According to PBE+D3(BJ), cubic ruthenium diselenide has a volume of 17 Å³/atom. In experiments on it, the volume is 17.42 Å³/atom (diffraction).
According to vdW-DF-cx, InB3N4 (P-43m, No. 215) has a volume of 8 Å³/atom.
According to PET-OMat-S (machine-learned potential), AgZrGe (I4/mmm, No. 139) has a volume of 19 Å³/atom.
At the DFT-PBE level, Ga4C (R-3m, No. 166) shows a volume of 16 Å³/atom.
At the DFT-PBE level, Al3InAs4 (P-43m, No. 215) (+1.5% uniaxial deformation along [001]) shows a volume of 25 Å³/atom.
At the DFT-PBE level, 8H-ZnS (P63mc) (+3% uniaxial strain along [0001]) shows a volume of 21 Å³/atom. As measured, unstrained ZnS (8-layer polytype, P63mc) has a volume of 19.71 Å³/atom (diffraction).
According to GFN1-xTB (tight binding), SnGeSi4N8 (Pm, No. 6) has a volume of 12 Å³/atom.
According to DFT-r2SCAN, A15 Ta3Si (Pm-3n) has a volume of 17 Å³/atom.